Simulation summary

r2SCAN run on GaBN2 in #156 finished: volume = 8.8 Å³/atom
HSEsol run on Sc2Rh4PbAl in P4/mmm finished: volume = 15.4 Å³/atom
r²SCAN+D3(BJ) run on C6N6S3 in P21 finished: volume = 16.3 Å³/atom [observed: C6N6S3 (Pbca): volume = 18.88 Å³/atom (diffraction)]
r2SCAN run on YSc2AlN4 in #12, (010) in-plane biaxial strain of -1% finished: volume = 11.4 Å³/atom
PBEsol run on NaAgBaCrV2O8 in P3m1 (remark: doubtful) finished: volume = 12.9 Å³/atom
SevenNet-l3i5 (machine-learned potential) run on V3NbCo2 in P4/mmm finished: volume = 13.1 Å³/atom
PBEsol run on TiNbSi2As2 in #99 finished: volume = 15.6 Å³/atom
PBEsol run on SnSe in #186 finished: volume = 32.9 Å³/atom [observed: SnSe (Fm-3m): volume = 27.27 Å³/atom (diffraction)]
PET-OMAD-S (machine-learned potential) run on ordered Al0.5In0.5 in #51 finished: volume = 21.2 Å³/atom
PET-MAD-S 1.6 (machine-learned potential) run on HfTiO4 in P-421m finished: volume = 11.5 Å³/atom
SevenNet-l3i5 (machine-learned potential) run on VAg3 in #139 (remark: not the ground state) finished: volume = 17.5 Å³/atom
rev-vdW-DF2 run on MoRu3Ni2 in Amm2 finished: volume = 13.1 Å³/atom
rVV10 run on Zr2S3Se in Fmm2, at 12 GPa finished: volume = 17.6 Å³/atom
HSE06+D3 run on CO2 in Pnma, at 3 GPa finished: volume = 12.3 Å³/atom [observed: CO2 (Pa-3) at ambient pressure: volume = 14.82 Å³/atom (150 K, diffraction)]
SevenNet-l3i5 (machine-learned potential) run on YLuCu4O8 in #82 finished: volume = 10.9 Å³/atom
PET-OMat-S+D3(BJ) (machine-learned potential) run on InGa3Al3Sb7 in R3m finished: volume = 29.8 Å³/atom
r2SCAN run on PtIrGeSi in #6, (010) in-plane biaxial strain of +0.75% finished: volume = 15.4 Å³/atom
PET-OMAD-S (machine-learned potential) run on PbZnSe2 in #122 finished: volume = 26.5 Å³/atom
r2SCAN run on ordered Sn0.5Si0.5As in #122 finished: volume = 24.3 Å³/atom
HSE06 run on Ca3GeO in #74 finished: volume = 21.0 Å³/atom [observed: Ca3GeO (Pm-3m): volume = 21.14 Å³/atom (diffraction)]
BEEF-vdW run on PdNi3B2 in #42 finished: volume = 9.7 Å³/atom
GFN1-xTB (tight binding) run on ordered Sn0.2Ge0.4Si0.4 in #44, uniaxial [100] strain of +1.5% finished: volume = 24.9 Å³/atom
rev-vdW-DF2 run on InB2N2Sb in #156 finished: volume = 14.4 Å³/atom
r2SCAN run on Zr6NiGa2 in P-62m finished: volume = 19.9 Å³/atom